crystal	symmetry	system	experiment	functional	remark	result
ordered In0.5Ga0.5Se	-	ultrathin sheet, uniaxially strained in-plane by -1.6%, normal to a shortest lattice vector	-	PET-OMat-S (machine-learned potential)	-	lowest zone-centre optic mode frequency (negative when imaginary) 41.07 cm⁻¹
fluorite-type SrCl2	Fm-3m	-	volume 28.30 Å³/atom (diffraction)	r²SCAN	-	V/N 28.6 A^3/atom
PbCdS2	R-3m	-	-	LDA	-	computed band-gap energy 0.65 eV
rock-salt CaO	Fm-3m	-	band gap 6.9 eV (rocksalt)	r2SCAN+D3(BJ)	-	computed band-gap energy 4.23 eV
HgZnSSe	P3m1	-	-	Stillinger-Weber (force field)	-	V/N 24.0 A^3/atom
GaAlO3	R3m	-	GaAlO3 (alloy, R-3c): band gap 6.45 eV (film, XPS energy-loss onset)	r²SCAN	-	computed band-gap energy 3.47 eV
Li2N3	C2/m	-	-	LDA	-	density of states within about 0.2 eV of the Fermi energy 0.082 states/eV per atom
Pb3GeSn2	Imm2	+3% biaxial strain in the (010) plane	-	GGA-PBEsol	-	V/N 37.2 A^3/atom
SiC	P63/mmc	-1% strain applied along the [11-20] axis	-	LDA	-	lowest zone-centre optic mode frequency (negative when imaginary) 183.2 cm⁻¹
Fe2TiO5	Cmc21	-	-	LAK	-	largest local magnetic moment (spin contribution) 4.139 Bohr magnetons
NbS2	-	sheet	-	LDA	-	electron work function 6.32 eV
MoReMnB2	Pnnm	-	-	GGA-PBE	-	unit cell dimension a 7.213 Å; length of lattice vector b 9.405 Å; c-axis length 3.090 Å
CoAg4	P-1	-	-	EAM (force field)	-	V/N 15.9 A^3/atom
ScGdCuO4	Cmcm	-	-	r²SCAN	-	density of states within about 0.4 eV of the Fermi energy 0.103 states/eV per atom; spin polarization near the Fermi level 0.94 %; largest local magnetic moment (spin contribution) 6.850 Bohr magnetons
ordered Ge0.75Sn0.25	P3m1	-	-	MACE-MPA-0 (machine-learned potential)	-	lowest zone-centre optic mode frequency (negative when imaginary) 61.08 cm⁻¹
Sn2OF2	C2/m	ε_biax = -0.5% in the (001) plane	-	rev-vdW-DF2	-	E(ε) − E(0) 0.255 meV atom⁻¹; half-trace of the in-plane stress tensor (compression negative) -0.158 GPa
Zr2CoAuIn	Cmmm	-	-	AM05	doubtful: the k-mesh, or the interpolation on it, may be too coarse	density of states within about 0.2 eV of the Fermi energy 0.564 states/eV per atom
cubic K2PtBr6	-	-	-	HSE	-	computed Eg (direct) 2.192 eV
SrMgF4	P4/mmm	-	SrMgF4 (P21): volume 13.20 Å³/atom (150 K, diffraction)	PET-MAD-S 1.6 (machine-learned potential)	-	V/N 13.0 A^3/atom
InGaAl2N4	Cm	+4.5% uniaxial strain along [001]	-	GGA-PBE	-	E(ε) − E(0) 18.35 meV atom⁻¹; uniaxial stress (tension positive) 10.84 GPa
LaTiO2S	P4/mmm	-	-	LAK	-	density of states within about 0.2 eV of the Fermi energy 0.364 states/eV per atom
ordered Mo0.4W0.6	C2/m	-	-	PBE+SOC	-	density of states within about 0.2 eV of the Fermi energy 0.501 states/eV per atom
MoGeSi	P21/m	+3% strain applied along the [100] axis	-	GGA-PBE	-	unit cell dimension a 6.427 Å; length of lattice vector b 3.381 Å; c-axis length 8.506 Å; density 7.069 g/cm^3; mean nearest-neighbour (NN) spacing 2.568 Å; minimum distance from Ge to its nearest neighbors 2.536 Å
Al2O3	R3m	-	Al2O3 (R-3c): volume 8.47 Å³/atom (diffraction)	GGA-PBE	-	V/N 9.3 A^3/atom
wurtzite AlSb	-	ε_biax = -0.75% in the (0001) plane	-	PBE+D3(BJ)	-	E(ε) − E(0) 1.261 meV atom⁻¹; half-trace of the in-plane stress tensor (compression negative) -0.934 GPa
SnGe3Se3Te	Pm	+3.6% shear, axes [100] and [010]	-	GGA-PBE	-	computed band-gap energy 0.26 eV
Y3Si2Cl	P-3m1	-	-	GGA-PBEsol	-	V/N 23.5 A^3/atom
ZrWN2	P4/mmm	-	-	PET-OMat-S (machine-learned potential)	-	formation energy from the elements -0.80 eV per atom
IrPt3Si4	Pm	ε_biax = -2.25% in the (001) plane	-	GGA-PBE	-	unit cell dimension a 5.416 Å; length of lattice vector b 3.536 Å; c-axis length 6.146 Å; density 12.55 g/cm^3; mean nearest-neighbour (NN) spacing 2.415 Å; minimum distance from Ir to its nearest neighbors 2.409 Å
CsMn2O3	R-3m	-	-	r²SCAN	-	magnetic moment 1.32 Bohr magnetons per atom
Ta2NbPS10	Pmm2	-	-	SevenNet-l3i5 (machine-learned potential)	-	formation energy from the elements -0.41 eV per atom
Ta2O5	Cmmm	-1.6% biaxial strain in the (001) plane	-	GGA-PBEsol	doubtful	me* 0.37 m_0